Simulation summary

Formula, Space group, System, Method, Remark, Highest phonon wavenumber at q = 0 (without LO–TO splitting) [cm⁻¹], observed
ordered Mg₀.₅Hg₀.₅Te, P-4m2, -1% biaxial strain in the (001) plane, DFT (PBEsol), without LO-TO splitting, 254, -
Hf₅TiS₆, P-62m, +2% biaxial strain in the (0001) plane, hybrid DFT (HSE06), without LO-TO splitting, 355, -
Mg₅O₂Te₃, I-4m2, -, DFT (r2SCAN), without LO-TO splitting, 468, -
WMoRuNi, Pmmm, -, hybrid DFT (HSE06), without LO-TO splitting, 248, -
LiSrZnF₆, P312, -, DFT (r2SCAN), without LO-TO splitting, 465, -
CsK₂Cl₃, P-3m1, on the lattice of CsK2Br3, hybrid DFT (HSE06), without LO-TO splitting, 147, -
ordered Cd₀.₄Zn₀.₆S₀.₄Se₀.₆, R3m, +1% biaxial strain in the (11-20) plane, hybrid DFT (HSE06), without LO-TO splitting, 317, -
YFI₂, P6₃/mmc, +1.5% biaxial strain in the (11-20) plane, rVV10, without LO-TO splitting, 280, -
strontium pyroantimonate weberite, -, -, DFT (PBEsol), without LO-TO splitting, 744, -
CaMgZnAl, F-43m, at 1.5 GPa, WC, without LO-TO splitting, 276, -
Ta₂W, I4/mmm, -, DFT (r2SCAN), without LO-TO splitting, 175, -
SrPdSb, P-6m2, -, DFT (r2SCAN), without LO-TO splitting, 191, -
BaLa₃Pd, Pm-3m, -, PET-OMAD-S (machine-learned potential), without LO-TO splitting, 152, -
K₂SiH₆ (potassium hexahydridosilicate), Fm-3m, -, DFT (r2SCAN), without LO-TO splitting, 1819, "highest zone-centre phonon 1739 cm⁻¹ (powder, Raman)"
Heusler FeCo2Sn, Fm-3m, -, DFT-LDA, without LO-TO splitting, 245, -
OsGaOCl₄, C2/m, -, r2SCAN+rVV10, without LO-TO splitting, 858, -
NaAlS₂, R3m, -, PET-OMat-S (machine-learned potential), without LO-TO splitting, 437, -
Mg2Si2PSbAs2, C2, "+3% biaxial strain in the (001) plane, other dimensions held", DFT (PBEsol), without LO-TO splitting, 411, -
As₂S₂Se, R-3m, -, rev-vdW-DF2, without LO-TO splitting, 319, -
LaIr2B2N, I4/mmm, -0.8% uniaxial strain along [001], SevenNet-0 (machine-learned potential), without LO-TO splitting, 734, -
Ca₃LaY₃O₉, R3, -, DFT (r2SCAN), without LO-TO splitting, 611, -
BaCa₃CdTe₅, Cm, -, DFT (r2SCAN), without LO-TO splitting, 197, -
BaBiAsO6, P312, -, r2SCAN+D3(BJ)-ATM, without LO-TO splitting, 662, -
Pd2AuZn3, P4/mmm, -, hybrid DFT (HSE06), without LO-TO splitting, 196, -